First-principles data

InNaRb₂I₄ (No. 10) / LDA / computed bandgap: 2.42 eV
Zn₅TiSb (No. 123) / r²SCAN / ρ(300 K): 28.3 μΩ·cm
AuAg₃TeSe (No. 8) / r²SCAN+D3(BJ) / hole conductivity effective mass (directional harmonic mean): 0.339 m_e / largest normal-mode wavenumber at the simulation cell's Brillouin-zone center: 221.2 1/cm
Ti3Mo2Pt (P4/mmm), at 2 GPa / GGA-PBEsol (remark: without LO-TO splitting) / highest phonon wavenumber at q = 0 (without LO–TO splitting): 302 1/cm
PtWZr₆ (No. 139) / MACE-MPA-0 (machine-learned potential) / bulk modulus B_0: 127 GPa
RuNb₃TaN₅ (No. 156) / PET-OMat-S (machine-learned potential) / lowest zone-center optical phonon frequency (negative if imaginary): -179.0 1/cm
CsCl-type MgAu / r²SCAN+rVV10 / mean atomic volume: 17.3 A^3/atom; vs lab value: volume 17.31 Å³/atom (diffraction)
SrMgSSe (R3m) / AFQMC / cohesive energy per atom: 4.164 eV atom⁻¹
Ac₂MgO₄ (No. 139) / N12 / hole conductivity effective mass (directional harmonic mean): 1.559 m_e / polycrystalline shear modulus in the Voigt-Reuss-Hill approximation: 80.82 GPa / isotropic Young's modulus in the Voigt–Reuss–Hill (VRH) scheme: 203.8 GPa / elastic constant C11: 255.9 GPa / elastic constant C12: 66.35 GPa
Ga2O3 (Pbcn), -1% biaxial strain in the (100) plane / r²SCAN (remark: without LO-TO splitting) / highest phonon wavenumber at q = 0 (without LO–TO splitting): 753 1/cm; vs lab value: unstrained Ga2O3 (β, C2/m): highest zone-centre phonon 772 cm⁻¹ (298 K, Ag(10), highest Raman-active mode)
Zr₃S₄Te₂ (No. 156), biaxially strained by -3% in the (0001) plane / r²SCAN+D3(BJ) / ε_zz (z normal to the (0001) plane): 1.376 %
SrNbNO2 (I4cm) / r²SCAN0 / computed lowest direct band-gap energy E_dir: 3.970 eV; vs lab value: SrNbNO2 (alloy, I4/mcm): band gap 1.9 eV (optical absorption edge)